Computed values

Calculations on Co7Ge [Im-3m] (compare: mixture) with GGA-PBEsol yield a volume calculated with the PBEsol functional of 10.83 Å^3/atom, a formation energy calculated with the PBEsol functional of 0.034 eV atom⁻¹ and a highest PBEsol on-site magnetic moment of 1.72 μ_B. Calculations on tetragonal TlPb$_2$CmTe$_4$ [I4/mmm, no. 139] (compare: mixture) with GGA-PBEsol yield a volume calculated with the PBEsol functional of 33.30 Å^3/atom, a formation energy calculated with the PBEsol functional of -0.601 eV atom⁻¹ and a highest PBEsol on-site magnetic moment of 6.70 μ_B. Experimentally, NbO2 (P42/mnm) has a formation enthalpy of -797 kJ/mol (rutile type). Experimentally, NbO2 (I41/a) has a volume of 11.71 Å³/atom (diffraction). Calculations on rutile NbO$_2$ (compare: structure) with GGA-PBEsol yield a volume calculated with the PBEsol functional of 11.65 Å^3/atom and a formation energy calculated with the PBEsol functional of -2.589 eV atom⁻¹. With GGA-PBEsol, we obtain for Hf2W2SiH5 [P4/nmm] (compare: mixture) a volume calculated with the PBEsol functional of 9.69 Å^3/atom and a formation energy calculated with the PBEsol functional of -0.389 eV atom⁻¹. Calculations on perovskite LuCrO$_3$ (compare: elements) with GGA-PBEsol yield a volume calculated with the PBEsol functional of 10.39 Å^3/atom, a formation energy calculated with the PBEsol functional of -2.832 eV atom⁻¹ and a highest PBEsol on-site magnetic moment of 2.19 μ_B. With GGA-PBEsol, we obtain for tetragonal Hf$_2$Pd$_3$ [P4/mmm, no. 123] (compare: mixture) a volume calculated with the PBEsol functional of 17.67 Å^3/atom and a formation energy calculated with the PBEsol functional of -0.665 eV atom⁻¹. With GGA-PBEsol, we obtain for TmPd2Sb [Fm-3m] (compare: mixture) (remark: 4f levels left out) a volume calculated with the PBEsol functional of 18.44 Å^3/atom and a formation energy calculated with the PBEsol functional of -0.892 eV atom⁻¹. With GGA-PBEsol, we obtain for PmSmN2 [R-3m] (compare: mixture) (remark: 4f levels left out) a volume calculated with the PBEsol functional of 15.96 Å^3/atom and a formation energy calculated with the PBEsol functional of -1.555 eV atom⁻¹. With GGA-PBEsol, we obtain for orthorhombic SrUTi$_2$O$_6$ [Pmn2$_1$, no. 31] (compare: mixture) a volume calculated with the PBEsol functional of 11.71 Å^3/atom, a formation energy calculated with the PBEsol functional of -3.047 eV atom⁻¹ and a highest PBEsol on-site magnetic moment of 1.86 μ_B. Calculations on rhombohedral Y$_2$SbAs [R-3m, no. 166] (compare: mixture) with GGA-PBEsol yield a volume calculated with the PBEsol functional of 26.07 Å^3/atom and a formation energy calculated with the PBEsol functional of -1.386 eV atom⁻¹. Experiment gives PbWO4 (I41/a) a volume of 14.81 Å³/atom (290 K, diffraction) and a formation enthalpy of -1121 kJ/mol (298 K, Kubaschewski's thermochemical tables). Calculations on tetragonal PbWO$_4$ [I4$_1$/amd, no. 141] (compare: structure) with GGA-PBEsol yield a volume calculated with the PBEsol functional of 17.15 Å^3/atom and a formation energy calculated with the PBEsol functional of -1.896 eV atom⁻¹. Calculations on cubic CdZrF$_6$ [Fm-3m, no. 225] (compare: mixture) with GGA-PBEsol yield a volume calculated with the PBEsol functional of 18.85 Å^3/atom and a formation energy calculated with the PBEsol functional of -3.152 eV atom⁻¹. With GGA-PBEsol, we obtain for monoclinic LiLuO$_2$ [P2$_1$/c, no. 14] (compare: structure) a volume calculated with the PBEsol functional of 10.26 Å^3/atom and a formation energy calculated with the PBEsol functional of -2.950 eV atom⁻¹. With GGA-PBEsol, we obtain for GdPtSn [F-43m] (compare: structure) a volume calculated with the PBEsol functional of 24.01 Å^3/atom, a formation energy calculated with the PBEsol functional of -0.988 eV atom⁻¹ and a highest PBEsol on-site magnetic moment of 7.02 μ_B. Experiment gives MnO2 (P42/mnm) a volume of 9.30 Å³/atom (diffraction). Experiment gives MnO2 (pyrolusite, P42/mnm) a formation enthalpy of -520.03 kJ/mol, or -1.7966 eV/atom (298 K). With GGA-PBEsol, we obtain for 1T-MnO$_2$ [P-3m1, no. 164] (compare: structure) a volume calculated with the PBEsol functional of 12.01 Å^3/atom, a formation energy calculated with the PBEsol functional of -1.654 eV atom⁻¹ and a highest PBEsol on-site magnetic moment of 2.47 μ_B. With GGA-PBEsol, we obtain for rhombohedral YAc$_3$Te$_6$ [R-3c, no. 167] (compare: mixture) a volume calculated with the PBEsol functional of 34.40 Å^3/atom and a formation energy calculated with the PBEsol functional of -1.523 eV atom⁻¹.